DFT results

Au5Ag [P-62m] by HSEsol => density of states within about 0.2 eV of the Fermi level 0.242 states/eV per atom
Ba2OsBiO6 [R-3], -0.75% axial strain in the [1-100] direction by r2SCAN (remark: not the ground state; doubtful: the cells may differ in a second way, such as a distortion that only some of them made, so their differences needn't come from the stated change; without LO-TO splitting) => highest zone-center phonon frequency 734 cm⁻¹
CaNbVO6 [Cm] by rSCAN (remark: doubtful: it includes the strain energy of another functional's geometry) => formation energy -2.90 eV per atom
Lu2CuAl3 [Cm] by r2SCAN+SOC => formation energy -0.48 eV per atom
V5Al [Cmmm] by r2SCAN+D3(BJ)-ATM => formation energy -0.13 eV per atom
Ba2Rh2Zn [R-3m], under biaxial strain of -2.4% in the (0001) plane by PBEsol => lowest optical phonon at the zone centre (negative if imaginary) 26.95 cm⁻¹
WRh3 [I4/mmm], at 5 GPa by r2SCAN => lattice constant a 3.826 Å, lattice constant c 7.595 Å, density 14.72 g/cm³, mean distance to the nearest neighbour 2.695 Å, mean distance from the Rh site to its 12 nearest neighbours 2.699 Å
In7P6Sb [R3m] by PET-OMAD-S (machine-learned potential) => formation energy -0.16 eV per atom
Y4Al3GaO12 [P-1] by MACE-MPA-0+D3(BJ) (machine-learned potential) => transverse speed of sound in a polycrystal 4.428 km/s, elastic Debye temperature 669.2 K
Cs3Rb3Au4I2 [C2/m] by MS1 => energy of mixing from Cs3Au2I and Rb3Au2I in the Immm structure 2.788 meV/atom
YGaTe3 [Cmc21] by r2SCAN+D3(BJ) => density 5.286 g/cm³, mean distance to the nearest neighbour 2.703 Å, lattice constant a 4.258 Å, lattice constant b 22.57 Å, lattice constant c 7.080 Å, mean distance from Y to its 6 nearest neighbours 3.062 Å
Nb2WAlC2 [P63mc] by N12 => volume 12.7 Å³ per atom
KInCl2 [R-3m] by r2SCAN => formation energy -1.36 eV per atom
CuTe2 [Pnnm] by r2SCAN => electron-phonon coupling constant λ 0.545, electrons' mean free path at 300 K 4.907 nm [measured: CuTe2 (Pa-3): electron–phonon coupling constant = 0.5 (by McMillan's formula, from Tc and the Debye temperature)]
AgGe2SiP4 [Fmm2] by r2SCAN => density of states within about 0.2 eV of the Fermi level 0.157 states/eV per atom
Ta2WSi6 [C222] by r2SCAN => formation energy -0.38 eV per atom
Ag2ZnSiS2TeSe [P1] by MACE-MPA-0 (machine-learned potential) => transverse speed of sound in a polycrystal 1.771 km/s, elastic Debye temperature 204.3 K
LiHfNO [P-6m2] by WC => calculated band gap 1.79 eV
Mg4ZnS3Se2 [R3m], under biaxial strain of +0.5% in the (0001) plane by LDA+U => volume 22.5 Å³ per atom
ScAlN2 [R-3m], -2.4% uniaxial strain along [11-20], other dimensions held by SCAN+rVV10 => energy relative to the unstrained cell 9.370 meV/atom, uniaxial stress, positive in tension -12.73 GPa
CaAuSb [Amm2] by r2SCAN => density of states within about 0.4 eV of the Fermi level 0.264 states/eV per atom, highest zone-centre vibration of the computed cell 188.5 cm⁻¹
layered LiMoO2 [R-3m] by PBEsol+SOC => density of states within about 0.4 eV of the Fermi level 0.246 states/eV per atom
AlPt [P4/mmm] by PBEsol (remark: doubtful) => mean Fermi velocity 9.448 10⁵ m/s
Mg2HgZn5Se8 [P3m1], +3% uniaxial strain along [11-20] by PBEsol => lowest optical phonon at the zone centre (negative if imaginary) 15.74 cm⁻¹